DFT results

* Mn$_3$Fe$_3$Ga$_2$ [C2/m, no. 12], (010) in-plane biaxial strain of +2.4%, no out-of-plane cell relaxation: optB86b-vdW magnetic moment per atom 1.3 μB/atom
* Co$_6$FeNi$_7$ [P4/mmm, no. 123]: DFT (PBEsol) magnetic moment per atom 1.3 μB/atom
* Ti$_3$Co$_3$Ge$_2$Si [P-6, no. 174], (10-10) in-plane biaxial strain of +3%, no out-of-plane cell relaxation: DFT (PBE) magnetic moment per atom 0.1 μB/atom
* Cu2FeGeSe4 [I-42m]: r2SCAN meta-GGA magnetic moment per atom 0.0 μB/atom
* Fe2Co3Ni3 [Pmmm]: DFT (PBEsol) magnetic moment per atom 1.5 μB/atom
* alpha-Cr$_2$O$_3$: HSE06 hybrid DFT magnetic moment per atom 0.0 μB/atom
* Mn$_{11}$ZnO$_{16}$ [C2, no. 5]: r2SCAN meta-GGA magnetic moment per atom 0.2 μB/atom
* DyRh3C [Pm-3m]: HSE06 hybrid DFT magnetic moment per atom 1.0 μB/atom
* FeNiB [Fmmm, no. 69], uniaxial [001] strain of +3%: DFT (PBE) magnetic moment per atom 0.6 μB/atom
* BiVAs$_2$Cl$_2$ [P-6m2, no. 187]: r2SCAN+rVV10 magnetic moment per atom 0.2 μB/atom
* Sr$_3$IrCrO$_6$ [R-3c, no. 167]: PBE+U magnetic moment per atom 0.0 μB/atom
* Y$_2$MnSbO$_7$ [Imma, no. 74]: r2SCAN meta-GGA magnetic moment per atom 0.4 μB/atom
* L21 MnFe$_2$Al: DFT (PBE) (remark: not the ground state) magnetic moment per atom 0.5 μB/atom; vs lab value: saturation moment per atom 0.295 μB (spontaneous magnetisation)
* Co$_2$Ag$_3$Cu [P2/m, no. 10], at a pressure of 4.5 GPa: WC magnetic moment per atom 0.5 μB/atom
* FePtP [P-62m]: LAK magnetic moment per atom 1.0 μB/atom
* CrHg$_6$ [Fm-3m, no. 225]: WC magnetic moment per atom 0.6 μB/atom